Computed values

When tetragonal Cu4EuP3 (P4/mmm) is calculated with r2SCAN, the atomic volume is 14.9 Å³ per atom. Experiment gives it a volume of 15.31 Å³/atom (293 K, diffraction). We ran r2SCAN+U on monoclinic CrFeH2O4 (Cc) and found that its atomic volume is 8.1 Å³ per atom. When orthorhombic Bi2Cd2KNa (Amm2) is calculated with r2SCAN, the atomic volume is 33.6 Å³ per atom. When monoclinic KLiO2Pb (Cm) is calculated with HSE06+D3, the atomic volume is 16.4 Å³ per atom. We ran r2SCAN on ZrIr3B4 (P63/m) and found that its atomic volume is 11.0 Å³ per atom. When (C2H10N2)(Br2)Br2 (C2/c) is calculated with HSE06+D3, the atomic volume is 12.8 Å³ per atom. When rhombohedral Ba2CdO2S (R3m) is calculated with r2SCAN+rVV10, the atomic volume is 22.8 Å³ per atom. When cubic AlBa2O6U (Fm-3m) is calculated with r2SCAN, the atomic volume is 13.9 Å³ per atom. When cubic InSr2Tl (Fm-3m) (non-spin-polarized) is calculated with r2SCAN, the atomic volume is 33.6 Å³ per atom. When gamma'-MoC (P63/mmc) is calculated with r2SCAN, the atomic volume is 10.4 Å³ per atom. When monoclinic H2KO2P (C2/c) is calculated with PBE, the atomic volume is 15.5 Å³ per atom. When it is measured, the volume is 14.32 Å³/atom (296 K, diffraction). When trigonal Cu2KP2U (P-3m1) is calculated with PBE, the atomic volume is 20.5 Å³ per atom. We ran r2SCANh on Ra2AcSbO6 (P-3m1) and found that its atomic volume is 21.2 Å³ per atom. When SrRh3O6 (P-31m) is calculated with r2SCAN, the atomic volume is 14.1 Å³ per atom. We ran r2SCAN+rVV10 on monoclinic Br3ReSe (C2/m) and found that its atomic volume is 25.2 Å³ per atom. When LaTe2 (P21/c) is calculated with r2SCAN+rVV10, the atomic volume is 32.0 Å³ per atom. In the lab, LaTe2 (P4/nmm) shows a volume of 31.74 Å³/atom (diffraction). We ran r2SCAN on tetragonal CoO6RuSr2 (I4/m) and found that its atomic volume is 11.9 Å³ per atom. We ran r2SCAN on tetragonal AsFe8 (I4/mmm) and found that its atomic volume is 12.2 Å³ per atom. We ran r2SCAN on monoclinic Bi2Mn2O13Ru3 (Cm) and found that its atomic volume is 12.8 Å³ per atom. When tetragonal ClF3Sn (P4/nmm) is calculated with r2SCAN+rVV10, the atomic volume is 18.1 Å³ per atom. We ran r2SCAN+rVV10 on LiSc2I6 (P-31m) and found that its atomic volume is 34.6 Å³ per atom. We ran HSE06 on rhombohedral AlLa2O6Sc (R-3) and found that its atomic volume is 12.0 Å³ per atom. When rhombohedral GaLa2Rh3 (R-3m) is calculated with r2SCAN, the atomic volume is 19.1 Å³ per atom. We ran r2SCAN on cubic PRu2 (Fm-3m) and found that its atomic volume is 13.9 Å³ per atom. Experimentally, PRu2 (Pnma) has a volume of 13.09 Å³/atom (diffraction). We ran r2SCAN+rVV10 on HgWO4 (C2/c) and found that its atomic volume is 13.3 Å³ per atom. In experiments on it, the volume is 13.47 Å³/atom (295 K, diffraction). We ran r2SCAN+rVV10 on monoclinic F4Lu2O2Sr (Pm) and found that its atomic volume is 12.1 Å³ per atom. When cubic Hf6Ni14Si9 (Fm-3m) is calculated with r2SCAN, the atomic volume is 12.8 Å³ per atom. We ran r2SCAN on rhombohedral AlF6Fe (R-3) and found that its atomic volume is 11.6 Å³ per atom. We ran r2SCAN on hexagonal InLaPt2 (P63/mmc) and found that its atomic volume is 22.0 Å³ per atom. We ran r2SCAN+D4 on monoclinic As3O2S3Sb (P21/m) and found that its atomic volume is 23.1 Å³ per atom. We ran r2SCAN on monoclinic Ge2LiMnO6 (C2/c) and found that its atomic volume is 11.2 Å³ per atom. We ran r2SCAN on orthorhombic PtU (Cmcm) and found that its atomic volume is 22.9 Å³ per atom. Measurements on it find a volume of 21.93 Å³/atom (diffraction).